With r²SCAN, we obtain for K4ZnSb2 in R-3m a mean atomic volume of 42.8 Å³ per atom. Calculations on orthorhombic AgMgCsS2 in #67 (ε_biax = -1.5% in the (010) plane) with GGA-PBEsol yield a mean atomic volume of 25.9 Å³ per atom. Calculations on rhombohedral MnTi3Ta2 in #166 with r2SCAN+rVV10 yield a mean atomic volume of 15.8 Å³ per atom. With HSE06, we obtain for hexagonal InAuY in #189 a mean atomic volume of 22.9 Å³ per atom. Experiment gives it a volume of 22.24 Å³/atom (diffraction). With GGA-PBEsol, we obtain for orthorhombic In5Sb3Te3 in #25 a mean atomic volume of 35.5 Å³ per atom. Calculations on Ba2TiNbO6 in Fm-3m (at 4 GPa) with MACE-MPA-0 (machine-learned potential) yield a mean atomic volume of 13.5 Å³ per atom. With r2SCAN+D3(BJ)+SOC, we obtain for monoclinic Ga2In3P2As3 in #5 a mean atomic volume of 24.6 Å³ per atom. With GGA-PBEsol, we obtain for half-Heusler PdErSb a mean atomic volume of 23.0 Å³ per atom. Calculations on orthorhombic CuNiRhHf in #47 (ε_biax = +1.6% in the (001) plane) with PET-OMat-S (machine-learned potential) yield a mean atomic volume of 14.3 Å³ per atom. Calculations on cubic Al2NiPt in #225 with EAM (force field) yield a mean atomic volume of 13.8 Å³ per atom. Calculations on Ga2AlPAs2 in I-4m2 (+1.6% biaxial strain in the (001) plane) with LDA yield a mean atomic volume of 21.9 Å³ per atom. With BEEF-vdW, we obtain for SrZnO2 in P3121 a mean atomic volume of 16.1 Å³ per atom. In experiments on SrZnO2 (Pnma), the volume is 13.90 Å³/atom (diffraction). With MS-PBEl, we obtain for cubic La2MgCa in #225 a mean atomic volume of 35.4 Å³ per atom. Calculations on monoclinic AlGa3InAs2Sb3 in #8 (pressure: 6 GPa) with HSE06 yield a mean atomic volume of 25.2 Å³ per atom. Calculations on orthorhombic SrN6 in #70 with rev-vdW-DF2 yield a mean atomic volume of 15.1 Å³ per atom. Calculations on orthorhombic Li2Na2Cs4TeSe3 in #42 with HSE06 yield a mean atomic volume of 33.5 Å³ per atom. With r2SCAN+D3(BJ), we obtain for trigonal SnCdMgS3 in #156 (ε_biax = +0.5% in the (11-20) plane) a mean atomic volume of 20.7 Å³ per atom. Calculations on GaAl4N2P3 in I-4m2 with HSE06 yield a mean atomic volume of 15.7 Å³ per atom. With GGA-PBEsol, we obtain for tetragonal AuPt5 in #123 (pressure: 15 GPa) a mean atomic volume of 14.6 Å³ per atom. Calculations on rhombohedral GaAl3Sb3P in #160 with r²SCAN yield a mean atomic volume of 26.9 Å³ per atom. Calculations on rhombohedral Ni2LaSi in #166 with PET-OMat-S (machine-learned potential) yield a mean atomic volume of 17.5 Å³ per atom. In the lab, Ni2LaSi (R-3m) shows a volume of 17.63 Å³/atom (293 K, diffraction). Calculations on orthorhombic Bi3Zn4Ba2P in #21 (ε_biax = +3% in the (001) plane) with HSE06 yield a mean atomic volume of 27.4 Å³ per atom. With rSCAN, we obtain for YAuSi in P63mc a mean atomic volume of 20.6 Å³ per atom. When it is measured, the volume is 20.03 Å³/atom (diffraction). With r²SCAN, we obtain for monoclinic TaCaBa2Se6 in #12 a mean atomic volume of 29.2 Å³ per atom.